DFT results

- Li$_{2}$O$_{2}$ (dilithium peroxide) [P4$_{2}$/mnm]: DFT-r2SCAN electron effective mass m* 1.30 m_0
- LuCmTe$_{3}$ [Cmcm]: r2SCAN+rVV10 hole effective mass along [001] 0.21 m_0, hole effective mass along b 0.79 m_0, hole eff. mass (a direction) 1.1 m_0
- LaIn(PO4)2 [P-3]: DFT-r2SCAN d$_{NN}$(P–O) 1.53 Å, d$_{NN}$(In–O) 2.13 Å, d$_{NN}$(La–O) 2.65 Å
- La6CoIn2N [P-1]: DFT-r2SCAN calculated energy band gap 0.0 eV
- YCuZn$_{3}$ [Cmcm]: DFT-r2SCAN unscreened Drude plasma frequency ħω_p 6.40 eV, smallest principal value of unscreened ħω_p 5.81 eV, lowest bulk plasmon energy 12.97 eV, plasmonic quality factor −ε$_{1}$/ε$_{2}$ at 633 nm 1.9, percentage of solar radiation absorbed by an opaque slab 25 %, visible light transmittance of a 10 nm film 49 %
- Ru$_{2}$O$_{2}$F$_{3}$ [C2/c]: DFT-r2SCAN Pugh ratio (K/G) 1.87, longitudinal wave speed c$_{L}$ 5.83 km s⁻¹, transverse acoustic velocity 3.26 km s⁻¹, average speed of sound 3.62 km s⁻¹, θ$_{D}$ 484 K, glass limit of κ$_{lat}$ 1.4 W m⁻¹ K⁻¹
- FeV2O6 [C2/m]: r2SCAN+U atomic volume 11 Å3/atom
- CsCaBiCl6 [P312]: r2SCAN+rVV10 distance to the convex hull 38 meV/atom, atomization energy per atom 3.51 eV/atom, density 3.04 g/cm³, formation energy with SOC -1.966 eV/atom
- Sc$_{2}$CoAuC [P4/mmm]: DFT-r2SCAN C$_{abs}$/V of a small sphere in water (400–700 nm) 17 μm²/μm³, C$_{abs}$/V of a small sphere in water (700–1350 nm) 8.9 μm²/μm³
- PdAgZn$_{6}$ [P-6m2]: DFT-r2SCAN C$_{abs}$/V of a small sphere in water (400–700 nm) 18 μm²/μm³, C$_{abs}$/V of a small sphere in water (700–1350 nm) 1.5 μm²/μm³
- Li2SmHoTe4 [P2/m]: r2SCAN+rVV10 effective mass of electrons along the crystallographic b axis 0.37 m_0, effective mass m$_{n}$* for electrons 7° away from the c axis 0.39 m_0, electron eff. mass (7° off the (100) normal) 0.50 m_0
- Rb2Sr2WO6 [C2/m]: DFT-r2SCAN calculated direct band gap 3.69 eV, calculated band gap including spin-orbit coupling 3.63 eV
- Na$_{4}$NpTa$_{3}$N$_{8}$ [R-3m], Mössbauer signal from 237Np nuclei: DFT-r2SCAN δ(Np) relative to NpAl$_{2}$ -37 mm/s
- K$_{2}$MgNp$_{2}$S$_{6}$ [C2/m]: r2SCAN+rVV10 mean K Bader volume 21.8 Å³, mean Mg Bader volume 6.1 Å³, mean Np Bader volume 19.0 Å³, mean S Bader volume 33.6 Å³
- Ca2CdBiP [Cmc21]: DFT-HSE06 calculated direct band gap 0.95 eV, calculated band gap including spin-orbit coupling 0.67 eV, calculated E$_{g}$^dir (with SOC) 0.71 eV
- BaHgSn [P63/mmc]: DFT-r2SCAN optical reflectivity R at 450 nm 40 %, optical reflectivity R at 550 nm 44 %, optical reflectivity R at 633 nm 54 %, optical reflectivity R at 650 nm 54 %
- SrScIn [P4/nmm]: DFT-r2SCAN C$_{abs}$/V of a small sphere in water (400–700 nm) 21 μm²/μm³, C$_{abs}$/V of a small sphere in water (700–1350 nm) 6.2 μm²/μm³
- Sc$_{6}$ZnSb$_{2}$ [P-62m]: DFT-r2SCAN real dielectric function ε$_{1}$(633 nm) 0.74, imaginary dielectric function ε$_{2}$(633 nm) 13
- Y$_{3}$RuGa [Fmmm]: DFT-r2SCAN L* value 77, CIE 1976 a* coordinate 0.00, b* value 2, CIELAB chroma 2
- ScHfPd$_{4}$ [C2/m]: DFT-r2SCAN λ at the reflectance dip 480 nm, reflectance at the dip 35 %
- Nb$_{2}$AuAl [P4/mmm]: DFT-r2SCAN real dielectric function ε$_{1}$(633 nm) -3.8, imaginary dielectric function ε$_{2}$(633 nm) 19
- Co$_{2}$VSi [Fm-3m]: DFT-r2SCAN interband contribution to ε$_{2}$ at 3 eV 44, interband contribution to ε$_{2}$ at 5 eV 9.0
- Pd$_{2}$Al [Pnma]: DFT-r2SCAN spectral extent of optical hyperbolicity 0.00 eV, average imaginary part of the interband relative permittivity (800–2500 nm) 39
- Zintl phase sodium thallide: DFT-r2SCAN (remark: metallic, and in good metals electrons carry most of the heat) Pugh ratio (K/G) 2.86, longitudinal wave speed c$_{L}$ 2.20 km s⁻¹, transverse acoustic velocity 1.08 km s⁻¹, average speed of sound 1.21 km s⁻¹, θ$_{D}$ 121 K, glass limit of κ$_{lat}$ 0.27 W m⁻¹ K⁻¹
- Sc$_{8}$Cu$_{2}$Al [C2/m]: DFT-r2SCAN DOS(E$_{F}$) 0.76 per eV per atom
- Ba$_{4}$CaSe$_{5}$ [R-3m]: r2SCAN+rVV10 calculated direct band gap 2.57 eV
- C$_{6}$H$_{15}$Cu$_{6}$NS$_{5}$ [P-1]: r2SCAN+rVV10 shifted to the HSE06 gap n(589 nm) at 27° from c 2.18, principal refractive index at 589 nm (42° from a) 2.20, refractive index for 589 nm light polarised at an angle of 17° to the b-axis 2.29
- PbZnP$_{2}$O$_{7}$ [P2$_{1}$/c]: DFT-r2SCAN atomic volume 13 Å3/atom; vs measured: volume 12.38 Å³/atom (diffraction)
- Yb$_{3}$Si$_{5}$ [P-62m]: DFT-r2SCAN interband contribution to ε$_{2}$ at 0.5 eV 44, interband contribution to ε$_{2}$ at 0.75 eV 42, interband contribution to ε$_{2}$ at 1 eV 22, interband contribution to ε$_{2}$ at 1.25 eV 19, interband contribution to ε$_{2}$ at 1.5 eV 22, interband contribution to ε$_{2}$ at 2 eV 17
- YMg$_{5}$Au$_{6}$ [P2/m]: DFT-r2SCAN 4d-projected local density of states at the Fermi level per eV per yttrium atom 0.87, 5d-projected local density of states at the Fermi level per eV per gold atom 0.054
- Sc$_{3}$Pt$_{2}$Ga$_{9}$ [Immm]: DFT-r2SCAN ΔH$_{f}$ -0.7 eV/atom
- NbPOCl$_{8}$ [Pnma]: r2SCAN+rVV10 hole effective mass along b 5.2 m_0